Simulation summary

[PBE+D3(BJ)] BiSb3Te6 (No. 160), -0.5% uniaxial deformation along [1-100]: mean strain normal to the load axis = 0.163 %
[GGA-PBEsol] InAl3N4 (No. 31): volume = 12 Å³/atom
[r²SCAN] Na5FeO4 (No. 59): largest local spin magnetic moment μ_spin = 3.960 Bohr magnetons
[GGA-PBE] In5GaP6 (No. 6): calculated min. direct gap = 0.816 eV
[MACE-MPA-0 (machine-learned potential)] PZT 50/50 (No. 25), Pmm2 starting configuration (remark: without LO-TO splitting): highest Γ-point phonon frequency = 739 1/cm
[PET-MAD-S 1.6 (machine-learned potential)] PdNiGe2 (No. 31), +0.5% uniaxial deformation along [100]: volume = 15 Å³/atom
[GGA-PBE] HgZnSn2O6 (R3): electron effective mass m* = 0.13 m_0
[MACE-MPA-0 (machine-learned potential)] LiSiH3O3 (No. 33) (remark: doubtful: it includes the strain energy of another functional's geometry): enthalpy of formation = -1.5 eV/atom
[GGA-PBE] Li3AuI4 (No. 139): bulk elastic modulus = 25 GPa
[GGA-PBE] kagome LuMn6Sn6 (No. 191), +1% isotropic strain within the (0001) plane: electronic density of states near the Fermi level (within about 0.4 eV) = 0.578 states/eV per atom, spin polarization P close to the Fermi level = -17.32 %, largest local spin magnetic moment μ_spin = 2.266 Bohr magnetons, elastic strain energy = 2.686 meV/atom, average in-plane stress (σ_xx + σ_yy)/2 (tensile > 0) = 2.570 GPa; vs experiment: unstrained LuMn6Sn6 (P6/mmm): ordered moment 2.14 μB (for Mn, 2 K, neutron diffraction)
[GGA-PBE] NaLaZr2O6 (No. 123): calculated bandgap energy = 3.2 eV
[GGA-PBE] NbN (Fm-3m): volume = 11 Å³/atom; vs experiment: volume 10.52 Å³/atom (diffraction)
[DFT-LDA] CoNb3S6 (No. 182), +3% isotropic strain within the (0001) plane: electronic density of states near the Fermi level (within about 0.4 eV) = 0.534 states/eV per atom
[GFN1-xTB (tight binding)] wurtzite gallium(III) arsenide (No. 186), +2.4% isotropic strain within the (0001) plane: volume = 25 Å³/atom; vs experiment: unstrained GaAs (F-43m): volume 22.59 Å³/atom (diffraction)
[LDA (VWN)] monoclinic tantalum ditelluride (No. 12), +2% uniaxial deformation along [100]: calculated bandgap energy = 0.0 eV; vs experiment: unstrained TaTe2 (C2/m): band gap 0 eV (metallic, no gap)
[PBE+D3(BJ)] Sn4S3Se5 (No. 8), -2% isotropic strain within the (100) plane: distance from tin to the furthest atom in its first coordination sphere = 2.704 Å, (100) out-of-plane strain = 1.932 %